Simulation summary

crystal; symmetry; system; theory; result; expt.
Ga4SeS3; P3m1; (0001) in-plane biaxial strain of -2.4%; PBE+D3(BJ); "a 3.546 angstrom; lattice constant c 15.72 angstrom; crystallographic density D_x 4.402 g/cm³; mean distance to the closest neighbouring atom 2.351 angstrom; minimum first-shell distance around Ga 2.328 angstrom; d_max from Ga to its first coordination shell 2.445 angstrom"; -
Ga12CoTb2; P4/nbm; -; PBE; "a 5.960 angstrom; lattice constant c 15.64 angstrom"; -
Ti2HfSr3O9; Cmmm; at 2 GPa; LDA; "a 5.529 angstrom; lattice parameter b 16.59 angstrom; lattice constant c 3.937 angstrom; crystallographic density D_x 6.261 g/cm³; mean distance to the closest neighbouring atom 2.079 angstrom; mean bond length between the Sr site and its 12 nearest neighbours 2.772 angstrom"; -
Cs3Mn2NiF9; R-3m; -; PBE+U; "a 6.387 angstrom; lattice constant c 23.34 angstrom"; -
α-GeTe; R3m; -; PBEsol; "a 4.162 angstrom; lattice constant c 10.45 angstrom; crystallographic density D_x 6.362 g/cm³; mean distance to the closest neighbouring atom 2.836 angstrom"; a = 4.16, c = 10.677 Å (powder XRD), density 6.2 g/cm³ (rhombohedral, low-temperature, experimental density)
Cr2TiHf2Ge3; Cmcm; -; PBE; "a 3.844 angstrom; lattice parameter b 10.73 angstrom; lattice constant c 12.94 angstrom"; -
tetragonal hafnium oxide; -; -1% strain applied along the [001] axis; PBE; "a 3.592 angstrom; lattice constant c 5.176 angstrom; crystallographic density D_x 10.46 g/cm³; mean distance to the closest neighbouring atom 2.067 angstrom; minimum first-shell distance around O 2.067 angstrom; d_max from O to its first coordination shell 2.067 angstrom"; unstrained HfO2 (phase not stated): density 10.2 g/cm³
HfTiSi2; Pmc21; -; PBE; "a 3.719 angstrom; lattice parameter b 5.142 angstrom; lattice constant c 6.749 angstrom; crystallographic density D_x 7.270 g/cm³; mean distance to the closest neighbouring atom 2.538 angstrom; minimum first-shell distance around Ti 2.653 angstrom"; -
tetrataenite (FeNi); -; -; PBE; "a 2.510 angstrom; lattice constant c 3.582 angstrom; crystallographic density D_x 8.426 g/cm³; mean distance to the closest neighbouring atom 2.510 angstrom"; "a = 2.533, c = 3.582 Å (tetrataenite, X-ray diffraction); FeNi (tetrataenite, P4/mmm): density 8.275 g/cm³ (calculated from cell)"
GaYEuSi3; Pnma; -; PBE+U; "a 6.731 angstrom; lattice parameter b 4.288 angstrom; lattice constant c 17.91 angstrom"; -
B2 nickel monoaluminide; -; +2% strain applied along the [111] axis; PBEsol; "a 2.874 angstrom; crystallographic density D_x 5.994 g/cm³; mean distance to the closest neighbouring atom 2.476 angstrom; minimum first-shell distance around Ni 2.476 angstrom; d_max from Ni to its first coordination shell 2.529 angstrom; mean strain normal to the load axis -0.402 %"; unstrained NiAl (B2, Pm-3m): a = 2.882 Å, density 5.9 g/cm³
MoWO6; Amm2; at 3 GPa; PBE; "a 7.426 angstrom; lattice parameter b 5.503 angstrom; lattice constant c 5.535 angstrom; crystallographic density D_x 5.516 g/cm³; mean distance to the closest neighbouring atom 1.798 angstrom; minimum first-shell distance around O 1.740 angstrom"; -
WNbTa2O8; C2/m; (001) in-plane biaxial strain of -1.2%; PBE; "a 9.838 angstrom; lattice parameter b 5.629 angstrom; lattice constant c 5.051 angstrom; crystallographic density D_x 9.103 g/cm³; mean distance to the closest neighbouring atom 2.010 angstrom; minimum first-shell distance around Nb 2.026 angstrom"; -
ZrTaPtZn; P4mm; -; PBEsol; "a 3.418 angstrom; lattice constant c 5.817 angstrom; crystallographic density D_x 13.01 g/cm³; mean distance to the closest neighbouring atom 2.781 angstrom"; -
Ag3Co; P-6m2; (0001) in-plane biaxial strain of +2%; PBE; "a 2.881 angstrom; lattice constant c 9.218 angstrom; crystallographic density D_x 9.585 g/cm³; mean distance to the closest neighbouring atom 2.771 angstrom; minimum first-shell distance around Ag 2.735 angstrom; d_max from Ag to its first coordination shell 2.952 angstrom"; -
NbHf2VC4; Pmmm; (001) in-plane biaxial strain of -3%; r2SCAN; "a 3.086 angstrom; lattice parameter b 4.345 angstrom; lattice constant c 6.461 angstrom; crystallographic density D_x 10.52 g/cm³; mean distance to the closest neighbouring atom 2.172 angstrom; minimum first-shell distance around V 2.172 angstrom"; -